Computed values

Calculations on orthorhombic iron monoantimonide (Cmcm) (-1.6% biaxial strain in the (001) plane) with SevenNet-l3i5 (machine-learned potential) yield a ΔE vs. the undeformed cell of 3.616 meV per atom and a ⟨σ∥⟩ (tension positive) of -2.072 GPa. With PBEsol, we obtain for orthorhombic Cu3 P1 Sb1 (Pmm2) (on the lattice of Cu3PAs) an average nearest-neighbour interatomic distance of 2.265 Å and an average of the 6 shortest interatomic distances from the Sb site of 2.496 Å. Calculations on trigonal Ge1 O4 Si1 (P321) (at 6 GPa) with BLYP yield an effective mass of electrons of 0.54 m_e. With RPBE, we obtain for a sheet of SnSTe (remark: doubtful) an electron work function of 5.56 eV. With PBE, we obtain for orthorhombic B2 Co1 Cr2 (Pnma) a magnetic moment per atom of 0.00 Bohr magnetons per atom. With SevenNet-l3i5+D3(BJ) (machine-learned potential), we obtain for NaLiAl2O4 (C2/m) (+1.2% shear strain between [001] and [010]) a lowest optical phonon frequency at Γ (imaginary shown as negative) of 205.4 cm^-1. Experiment gives C (Fd-3m) a volume of 5.67 Å³/atom (323 K, diffraction). Calculations on diamond (carbon) with rSCAN yield a V/N of 5.6 A^3/atom. With PBE, we obtain for monoclinic Al1 As1 Bi3 Ga2 In1 (Cm) (-1% uniaxial strain along [010]) a theoretical energy gap of 0.00 eV.